DFT results

cubic perovskite BaFeO3, [111] axis strained uniaxially by -2.4% by DFT (LDA) -> density of states within about 0.2 eV of the Fermi level 0.251 states/eV per atom, spin polarisation near the Fermi level -26.31 %, largest spin moment on one atom 2.730 μB
Zr5WZn2 [I4/mmm] by DFT-r2SCAN -> density of states within about 0.2 eV of the Fermi level 1.057 states/eV per atom
PtCo5Ni4 [P3m1] by TM -> density of states within about 0.2 eV of the Fermi level 1.064 states/eV per atom, spin polarisation near the Fermi level -69.17 %, largest spin moment on one atom 1.871 μB
AuCu [Pm-3m], ε_biax = +2.4% in the (001) plane, all other strains zero by DFT-PBEsol -> density of states within about 0.2 eV of the Fermi level 0.313 states/eV per atom, mean Fermi velocity 10.54 10⁵ m/s, energy relative to the unstrained cell 14.57 meV/atom, mean in-plane stress, positive in tension 6.849 GPa
Zr2Ti2C3 [C2/m] by DFT-PBEsol -> density of states within about 0.2 eV of the Fermi level 0.430 states/eV per atom
CaGe2P2 [R-3m] by DFT-PBEsol -> density of states within about 0.2 eV of the Fermi level 0.089 states/eV per atom
HfTiAg3 [P4mm], constrained to the HfTiCu3 lattice by DFT-r2SCAN -> density of states within about 0.2 eV of the Fermi level 0.383 states/eV per atom, spin polarisation near the Fermi level -6.57 %, largest spin moment on one atom 0.489 μB
TiCoPtAl [I-4m2] by DFT-HSE06 -> density of states within about 0.2 eV of the Fermi level 0.095 states/eV per atom
TiSe2 (titanium diselenide) [R-3m], biaxial ε_∥ = +0.8%, (0001) plane by rev-vdW-DF2 (remark: doubtful: the average over energy may be far from the value at the Fermi level itself, and can even change the other way) -> density of states within about 0.2 eV of the Fermi level 0.301 states/eV per atom
Ag2AuSb4 [C2/m], -1% biaxial strain in the (001) plane by DFT-HSE06 -> density of states within about 0.2 eV of the Fermi level 0.451 states/eV per atom
Y2Fe2In [Cmmm], biaxial ε_∥ = -1.6%, (010) plane by r2SCAN+rVV10 -> density of states within about 0.2 eV of the Fermi level 0.801 states/eV per atom, energy relative to the unstrained cell 5.117 meV/atom, mean in-plane stress, positive in tension -2.543 GPa
Pd2In3 [P-3m1], -2% biaxial strain in the (10-10) plane by vdW-DF2 -> density of states within about 0.2 eV of the Fermi level 0.309 states/eV per atom
CsKAl2Pb2 [P4mm] by TPSS (remark: doubtful: the k-mesh, or the interpolation on it, may be too coarse) -> density of states within about 0.2 eV of the Fermi level 0.146 states/eV per atom
La3Pt2AuIn3 [P-62m] by DFT (LDA) -> density of states within about 0.2 eV of the Fermi level 0.659 states/eV per atom
Ti (titanium) [P6/mmm], sheared by +3.6% between the [11-20] and [1-100] axes by DFT-HSE06 -> density of states within about 0.2 eV of the Fermi level 0.467 states/eV per atom, mean Fermi velocity 2.281 10⁵ m/s, energy relative to the unstrained cell 4.843 meV/atom, shear stress 2.587 GPa
HfNiSi3 [P2/m], biaxial ε_∥ = -0.8%, (100) plane by DFT-r2SCAN -> density of states within about 0.2 eV of the Fermi level 0.167 states/eV per atom, energy relative to the unstrained cell 2.168 meV/atom, mean in-plane stress, positive in tension -2.909 GPa
ZrOsCoGa [F-43m], constrained to the ZrFeCoGa lattice by optPBE-vdW -> density of states within about 0.2 eV of the Fermi level 0.240 states/eV per atom, mean Fermi velocity 2.581 10⁵ m/s, shear modulus (Hill average) 100.2 GPa, Young's modulus (Hill average) 268.5 GPa, elastic constant C11 389.4 GPa, elastic constant C12 224.4 GPa
FeCo8 [I4/mmm], [110] axis strained uniaxially by +2% by DFT-HSE06 -> density of states within about 0.2 eV of the Fermi level 0.270 states/eV per atom, spin polarisation near the Fermi level -28.54 %, largest spin moment on one atom 3.278 μB
Ag4TeS5 [I4/m], at 2.5 GPa by DFT-PBEsol -> density of states within about 0.2 eV of the Fermi level 0.453 states/eV per atom
HfCuGa [P-62m] by AM05 -> density of states within about 0.2 eV of the Fermi level 0.292 states/eV per atom
LiYbAg2Sb2 [P-3m1], ε_biax = +3% in the (0001) plane, all other strains zero by v2-sregTM -> density of states within about 0.2 eV of the Fermi level 0.112 states/eV per atom
La2Ni2SnSiAs2 [P4mm], +1% biaxial strain in the (001) plane, other dimensions held by DFT-PBEsol -> density of states within about 0.2 eV of the Fermi level 0.632 states/eV per atom, energy relative to the unstrained cell 2.456 meV/atom, mean in-plane stress, positive in tension 1.873 GPa
CrGa2Sb2 [Ibam] by DFT-PBEsol -> density of states within about 0.2 eV of the Fermi level 0.205 states/eV per atom, spin polarisation near the Fermi level -1.74 %, largest spin moment on one atom 1.926 μB [experiment: CrGa2Sb2 (orthorhombic Iba2): ordered moment 1.5 μB (ceramic, for Cr, SQUID magnetometry)]
Cs2Lu2Bi2S [I4/mmm], uniaxially strained by +2.4% along [100], zero transverse strain by DFT-r2SCAN -> density of states within about 0.2 eV of the Fermi level 0.243 states/eV per atom, energy relative to the unstrained cell 4.979 meV/atom, uniaxial stress, positive in tension 1.868 GPa
Sc5PSe4 [I4/m] by DFT-HSE06 -> density of states within about 0.2 eV of the Fermi level 0.304 states/eV per atom
Pd5PbAs [P4/mmm], ε_biax = -2.4% in the (001) plane, all other strains zero by OFR2 (remark: doubtful) -> density of states within about 0.2 eV of the Fermi level 0.384 states/eV per atom
Sc4ZrFe5 [P4/mmm] by DFT-HSE06 (remark: doubtful: it relaxed to a cell whose proportions differ from the given one's by over 8%) -> density of states within about 0.2 eV of the Fermi level 0.575 states/eV per atom, spin polarisation near the Fermi level 2.67 %, largest spin moment on one atom 3.284 μB
La3Pt2Ge2 [Immm], constrained to the La3Ni2Ge2 lattice by DFT-PBEsol -> density of states within about 0.2 eV of the Fermi level 0.696 states/eV per atom
WIr8 [I4/mmm] by DFT-HSE06 -> density of states within about 0.2 eV of the Fermi level 0.531 states/eV per atom
IrCo2PtSi4 [Pmmm], on the lattice of IrCo2NiSi4 by DFT-r2SCAN -> density of states within about 0.2 eV of the Fermi level 0.336 states/eV per atom, spin polarisation near the Fermi level 13.54 %, largest spin moment on one atom 0.700 μB
FeHf2Si2 [Immm] by vdW-DF-cx -> density of states within about 0.2 eV of the Fermi level 0.605 states/eV per atom
Cr3Fe [Cmcm] by DFT-r2SCAN (remark: doubtful: the cells may be in different spin or electronic states, so their differences needn't come from the stated change) -> density of states within about 0.2 eV of the Fermi level 0.739 states/eV per atom